Simulation summary

Ga2Y5Ge2 in Cm by MACE-MPA-0 (machine-learned potential) -> mean atomic volume 24.4 Å³/atom
Ti8Al2C3NO2 in Cm by MACE-MPA-0 (machine-learned potential) -> mean atomic volume 11.8 Å³/atom
Heusler CuNi2Sb by SevenNet-l3i5 (machine-learned potential) -> mean atomic volume 13.3 Å³/atom
Mg3Y3PtAgAl in P-6 by BEEF-vdW -> mean atomic volume 23.2 Å³/atom
Hf2ZrS2Se4 in C2/m by rVV10 -> mean atomic volume 24.9 Å³/atom
WTa2 in Cmcm by PET-OMat-S (machine-learned potential) -> mean atomic volume 17.5 Å³/atom
Pt12W2Mo in I4/m by EAM (force field) -> mean atomic volume 15.5 Å³/atom
GaMn2W in Fm-3m by PBEsol -> mean atomic volume 12.4 Å³/atom
CsCdInP2 in C2/m by r2SCAN+SOC -> mean atomic volume 31.0 Å³/atom
Pt2Sn2MoWS12 in C2 by r2SCAN+rVV10 -> mean atomic volume 21.1 Å³/atom
HfTi3Cu2 in P4mm by r²SCAN -> mean atomic volume 16.0 Å³/atom
PbInHf6 in P-6m2 by r²SCAN -> mean atomic volume 21.8 Å³/atom
HfTiPd4 in Cmmm by PBEsol (remark: doubtful: it relaxed to a cell whose proportions differ from the given one's by over 8%) -> mean atomic volume 15.8 Å³/atom
Cu3AsS4 in Fmm2 by PET-MAD-S 1.6 (machine-learned potential) -> mean atomic volume 18.2 Å³/atom; vs experiment: Cu3AsS4 (Pmn21): volume = 18.46 Å³/atom (diffraction)
AlTaTi in P63/mmc by PET-OMat-S (machine-learned potential) -> mean atomic volume 16.7 Å³/atom
Cu2AgCo in R3m by PET-OMat-S (machine-learned potential) -> mean atomic volume 13.2 Å³/atom
ordered Hf0.25Zr0.25Ti0.5NiSi in Cm by SevenNet-l3i5 (machine-learned potential) (remark: doubtful: it relaxed to a cell whose proportions differ from the given one's by over 8%) -> mean atomic volume 14.5 Å³/atom
ordered NbPtS2Te1.5Se0.5 in P1 by rev-vdW-DF2 (remark: doubtful: it relaxed to a cell whose proportions differ from the given one's by over 8%) -> mean atomic volume 22.0 Å³/atom
ordered Ga0.8Al0.2P0.2Sb0.8 in Imm2 by r²SCAN -> mean atomic volume 27.0 Å³/atom
L12 TiPt3 in Pm-3m by r²SCAN -> mean atomic volume 15.1 Å³/atom; vs experiment: volume = 14.80 Å³/atom (diffraction)
NiFe5 in C2/m by MACE-MPA-0 (machine-learned potential) (remark: not the ground state) -> mean atomic volume 11.6 Å³/atom
NiCoCaGe2 in I-4m2 by PET-OMat-S (machine-learned potential) -> mean atomic volume 16.6 Å³/atom
MoNbTi in P3m1 by PBEsol -> mean atomic volume 16.2 Å³/atom
HgKCsTe in P4222 by PBEsol -> mean atomic volume 38.5 Å³/atom
Ni3MgCaO8 in Cm by r²SCAN -> mean atomic volume 10.4 Å³/atom
Li2Si3GeAs6 in P1 by PET-MAD-S 1.6 (machine-learned potential) -> mean atomic volume 21.9 Å³/atom
SnBa2Sb2 in C2/m by PET-MAD-S 1.6 (machine-learned potential) -> mean atomic volume 36.1 Å³/atom
TlCl in Fm-3m by LDA -> mean atomic volume 30.2 Å³/atom; vs experiment: TlCl (Pm-3m): volume = 29.68 Å³/atom (diffraction)
BaSrRu2Te2O12 in C2 by PBEsol -> mean atomic volume 14.7 Å³/atom
Ir3TaSi2 in P4/mmm by HSE06 -> mean atomic volume 13.8 Å³/atom
Lu3LaO6 in Cm by r²SCAN -> mean atomic volume 13.8 Å³/atom
CsCrSe2 in R3m by HSE06 -> mean atomic volume 26.4 Å³/atom